## TaNbW2C2 (tantalum niobium tungsten carbide) (space group P3m1, trigonal)
MACE-MPA-0 (machine-learned potential) results
single-crystal elastic constant C44: 66.19 GPa
Poisson's ratio from the Hill-averaged bulk and shear moduli: 0.354
aggregate compressional wave velocity V_P: 5.301 km s⁻¹
polycrystalline shear wave velocity: 2.519 km s⁻¹
Debye temperature (elastic): 357.9 K

## ordered In0.5Ga0.5Sb (space group P3m1, trigonal)
DFT-PBEsol results
single-crystal elastic constant C44: 19.85 GPa
Poisson's ratio from the Hill-averaged bulk and shear moduli: 0.278
theoretical Vickers hardness (H_v, empirical model): 3.615 GPa
aggregate compressional wave velocity V_P: 3.717 km s⁻¹
polycrystalline shear wave velocity: 2.061 km s⁻¹
Debye temperature (elastic): 216.4 K

## Ti3RuCd2 (space group P4/mmm)
PET-OMat-S (machine-learned potential) results
single-crystal elastic constant C44: 63.25 GPa
Poisson's ratio from the Hill-averaged bulk and shear moduli: 0.326
aggregate compressional wave velocity V_P: 4.800 km s⁻¹
polycrystalline shear wave velocity: 2.442 km s⁻¹
Debye temperature (elastic): 313.2 K

## intermetallic Y3AuZn2 (space group P-3m1, trigonal)
PET-OMAD-S (machine-learned potential) results
single-crystal elastic constant C44: 28.58 GPa
Poisson's ratio from the Hill-averaged bulk and shear moduli: 0.304
aggregate compressional wave velocity V_P: 3.892 km s⁻¹
polycrystalline shear wave velocity: 2.065 km s⁻¹
Debye temperature (elastic): 245.1 K

## Ag3AsS4 (space group I-42m, tetragonal)
SevenNet-0 (machine-learned potential) results
single-crystal elastic constant C44: 9.44 GPa
Poisson's ratio from the Hill-averaged bulk and shear moduli: 0.423
aggregate compressional wave velocity V_P: 3.541 km s⁻¹
polycrystalline shear wave velocity: 1.296 km s⁻¹
Debye temperature (elastic): 153.1 K

## Li2InGaTe4 (lithium indium gallium telluride) (space group I-4, tetragonal)
MACE-MPA-0 (machine-learned potential) results
single-crystal elastic constant C44: 17.65 GPa
Poisson's ratio from the Hill-averaged bulk and shear moduli: 0.297
aggregate compressional wave velocity V_P: 3.008 km s⁻¹
polycrystalline shear wave velocity: 1.617 km s⁻¹
Debye temperature (elastic): 169.4 K

## ordered Mg0.2Cd0.8O (space group I-4, tetragonal)
MACE-MPA-0 (machine-learned potential) results
single-crystal elastic constant C44: 37.10 GPa
Poisson's ratio from the Hill-averaged bulk and shear moduli: 0.390
aggregate compressional wave velocity V_P: 4.685 km s⁻¹
polycrystalline shear wave velocity: 1.990 km s⁻¹
Debye temperature (elastic): 266.3 K

## intermetallic ScNbMoGa (space group P4mm, tetragonal)
PET-OMat-S (machine-learned potential) results
single-crystal elastic constant C44: 48.54 GPa
Poisson's ratio from the Hill-averaged bulk and shear moduli: 0.303
aggregate compressional wave velocity V_P: 5.165 km s⁻¹
polycrystalline shear wave velocity: 2.747 km s⁻¹
Debye temperature (elastic): 350.1 K

## CuOSeY (space group P4/nmm, tetragonal)
SevenNet-l3i5 (machine-learned potential) results
single-crystal elastic constant C44: 12.12 GPa
Poisson's ratio from the Hill-averaged bulk and shear moduli: 0.366
aggregate compressional wave velocity V_P: 4.420 km s⁻¹
polycrystalline shear wave velocity: 2.032 km s⁻¹
Debye temperature (elastic): 266.9 K

## ordered In0.2Ga0.8P (space group I-4m2, tetragonal)
SevenNet-l3i5 (machine-learned potential) results
single-crystal elastic constant C44: 45.29 GPa
Poisson's ratio from the Hill-averaged bulk and shear moduli: 0.269
theoretical Vickers hardness (H_v, empirical model): 5.553 GPa
aggregate compressional wave velocity V_P: 5.291 km s⁻¹
polycrystalline shear wave velocity: 2.974 km s⁻¹
Debye temperature (elastic): 352.1 K

## ErGeS (space group P4/nmm, tetragonal)
MACE-MPA-0 (machine-learned potential) results
single-crystal elastic constant C44: 44.21 GPa
Poisson's ratio from the Hill-averaged bulk and shear moduli: 0.257
aggregate compressional wave velocity V_P: 4.493 km s⁻¹
polycrystalline shear wave velocity: 2.570 km s⁻¹
Debye temperature (elastic): 309.6 K

## LiInSe2 (lithium indium selenide) (space group P-4m2, tetragonal)
PET-MAD-S 1.6 (machine-learned potential) results
single-crystal elastic constant C44: 20.22 GPa
Poisson's ratio from the Hill-averaged bulk and shear moduli: 0.300
aggregate compressional wave velocity V_P: 3.603 km s⁻¹
polycrystalline shear wave velocity: 1.926 km s⁻¹
Debye temperature (elastic): 216.0 K
lab value: LiInSe2 (Pna21): Debye temperature 265 K (calorimetric, adiabatic microcalorimetry from 2 K)

## intermetallic CaSc2Ru (space group P4/mmm, tetragonal)
DFT-PBEsol results
single-crystal elastic constant C44: 23.55 GPa
Poisson's ratio from the Hill-averaged bulk and shear moduli: 0.282
aggregate compressional wave velocity V_P: 4.848 km s⁻¹
polycrystalline shear wave velocity: 2.671 km s⁻¹
Debye temperature (elastic): 310.8 K

## YSc4InN6 (yttrium scandium indium nitride) (space group P3m1, trigonal)
PET-OMAD-S (machine-learned potential) results
single-crystal elastic constant C44: 115.2 GPa
Poisson's ratio from the Hill-averaged bulk and shear moduli: 0.224
aggregate compressional wave velocity V_P: 8.165 km s⁻¹
polycrystalline shear wave velocity: 4.871 km s⁻¹
Debye temperature (elastic): 703.4 K

## intermetallic NiCuGaAl (space group F-43m, cubic)
GAM results
single-crystal elastic constant C44: 124.6 GPa
direction-averaged Drude plasma frequency: 7.227 eV
product of resistivity and electron mean free path, averaged over directions: 9.795 10⁻¹⁶ Ω m²
Poisson's ratio from the Hill-averaged bulk and shear moduli: 0.290

## Rh2CuSi (rhodium copper silicide) (space group P4/mmm, tetragonal)
MACE-MPA-0 (machine-learned potential) results
single-crystal elastic constant C44: 94.05 GPa
Poisson's ratio from the Hill-averaged bulk and shear moduli: 0.339
aggregate compressional wave velocity V_P: 5.674 km s⁻¹
polycrystalline shear wave velocity: 2.802 km s⁻¹
Debye temperature (elastic): 397.6 K

## RbAgSe (rubidium silver selenide) (space group P4/nmm, tetragonal)
PET-OMat-S (machine-learned potential) results
single-crystal elastic constant C44: 11.38 GPa
Poisson's ratio from the Hill-averaged bulk and shear moduli: 0.279
aggregate compressional wave velocity V_P: 2.751 km s⁻¹
polycrystalline shear wave velocity: 1.522 km s⁻¹
Debye temperature (elastic): 164.2 K

## intermetallic Mg4CuZn (space group I422, tetragonal)
PET-OMat-S (machine-learned potential) results
single-crystal elastic constant C44: 28.40 GPa
Poisson's ratio from the Hill-averaged bulk and shear moduli: 0.328

## In3GaSb4 (space group I-42m)
DFT (r2SCAN) results
single-crystal elastic constant C44: 32.18 GPa
Poisson's ratio from the Hill-averaged bulk and shear moduli: 0.271
theoretical Vickers hardness (H_v, empirical model): 3.760 GPa
aggregate compressional wave velocity V_P: 3.773 km s⁻¹
polycrystalline shear wave velocity: 2.114 km s⁻¹
Debye temperature (elastic): 217.1 K

## ordered Mg0.5Zn0.5Ti (space group P4mm, tetragonal)
MACE-MPA-0 (machine-learned potential) results
remark: doubtful: it relaxed to a cell whose proportions differ from the given one's by over 8%
single-crystal elastic constant C44: 62.75 GPa
Poisson's ratio from the Hill-averaged bulk and shear moduli: 0.301
aggregate compressional wave velocity V_P: 5.430 km s⁻¹
polycrystalline shear wave velocity: 2.896 km s⁻¹
Debye temperature (elastic): 370.4 K

## intermetallic Mg2Y (space group P6/mmm, hexagonal)
MACE-MPA-0 (machine-learned potential) results
single-crystal elastic constant C44: 22.91 GPa
Poisson's ratio from the Hill-averaged bulk and shear moduli: 0.212
aggregate compressional wave velocity V_P: 4.943 km s⁻¹
polycrystalline shear wave velocity: 2.989 km s⁻¹
Debye temperature (elastic): 329.5 K

## Au3GaAlSb5 (gold gallium aluminum antimonide) (space group R3m, rhombohedral)
PET-OMAD-S (machine-learned potential) results
single-crystal elastic constant C44: 4.13 GPa
Poisson's ratio from the Hill-averaged bulk and shear moduli: 0.441
aggregate compressional wave velocity V_P: 2.987 km s⁻¹
polycrystalline shear wave velocity: 0.970 km s⁻¹
Debye temperature (elastic): 107.5 K

## ordered Cs1.5K0.5Se (space group P-4m2, tetragonal)
PET-OMAD-S (machine-learned potential) results
single-crystal elastic constant C44: 4.40 GPa
Poisson's ratio from the Hill-averaged bulk and shear moduli: 0.343
aggregate compressional wave velocity V_P: 2.451 km s⁻¹
polycrystalline shear wave velocity: 1.198 km s⁻¹
Debye temperature (elastic): 112.6 K

## stannite CdCu2GeS4
PET-MAD-S 1.6 (machine-learned potential) results
single-crystal elastic constant C44: 36.61 GPa
Poisson's ratio from the Hill-averaged bulk and shear moduli: 0.338
aggregate compressional wave velocity V_P: 4.779 km s⁻¹
polycrystalline shear wave velocity: 2.364 km s⁻¹
Debye temperature (elastic): 292.1 K

## Al3As3BiGa (space group R3m, rhombohedral)
PET-OMAD-S (machine-learned potential) results
single-crystal elastic constant C44: 26.87 GPa
Poisson's ratio from the Hill-averaged bulk and shear moduli: 0.278
aggregate compressional wave velocity V_P: 4.464 km s⁻¹
polycrystalline shear wave velocity: 2.474 km s⁻¹
Debye temperature (elastic): 281.0 K

## Se2TeY2 (space group P-3m1, trigonal)
MACE-MPA-0 (machine-learned potential) results
single-crystal elastic constant C44: 30.07 GPa
Poisson's ratio from the Hill-averaged bulk and shear moduli: 0.353
aggregate compressional wave velocity V_P: 3.807 km s⁻¹
polycrystalline shear wave velocity: 1.814 km s⁻¹
Debye temperature (elastic): 197.1 K

## Mg3O8Si2Zn (space group R-3m, rhombohedral)
SevenNet-l3i5 (machine-learned potential) results
single-crystal elastic constant C44: 94.04 GPa
Poisson's ratio from the Hill-averaged bulk and shear moduli: 0.255
aggregate compressional wave velocity V_P: 8.669 km s⁻¹
polycrystalline shear wave velocity: 4.975 km s⁻¹
Debye temperature (elastic): 769.3 K

## GeSi9Sn2 (space group P3m1, trigonal)
GFN1-xTB (tight binding) results
single-crystal elastic constant C44: 24.79 GPa
Poisson's ratio from the Hill-averaged bulk and shear moduli: 0.310
theoretical Vickers hardness (H_v, empirical model): 4.968 GPa
aggregate compressional wave velocity V_P: 6.007 km s⁻¹
polycrystalline shear wave velocity: 3.152 km s⁻¹
Debye temperature (elastic): 366.3 K

## AsCaSY (space group R3m, rhombohedral)
PET-OMat-S (machine-learned potential) results
single-crystal elastic constant C44: 46.18 GPa
Poisson's ratio from the Hill-averaged bulk and shear moduli: 0.220
aggregate compressional wave velocity V_P: 5.362 km s⁻¹
polycrystalline shear wave velocity: 3.211 km s⁻¹
Debye temperature (elastic): 364.7 K

## TiTaN2 (titanium tantalum nitride) (space group P-3m1, trigonal)
PET-OMAD-S (machine-learned potential) results
single-crystal elastic constant C44: 164.1 GPa
Poisson's ratio from the Hill-averaged bulk and shear moduli: 0.257
aggregate compressional wave velocity V_P: 6.925 km s⁻¹
polycrystalline shear wave velocity: 3.962 km s⁻¹
Debye temperature (elastic): 606.4 K

## BIn2Sb3 (space group P3m1, trigonal)
DFT-PBEsol results
single-crystal elastic constant C44: 21.58 GPa
Poisson's ratio from the Hill-averaged bulk and shear moduli: 0.321
theoretical Vickers hardness (H_v, empirical model): 3.103 GPa
aggregate compressional wave velocity V_P: 3.657 km s⁻¹
polycrystalline shear wave velocity: 1.879 km s⁻¹
Debye temperature (elastic): 204.4 K

## KNa2O4P (space group I-42m, tetragonal)
MACE-MPA-0 (machine-learned potential) results
single-crystal elastic constant C44: 30.57 GPa
Poisson's ratio from the Hill-averaged bulk and shear moduli: 0.282
aggregate compressional wave velocity V_P: 5.407 km s⁻¹
polycrystalline shear wave velocity: 2.980 km s⁻¹
Debye temperature (elastic): 404.2 K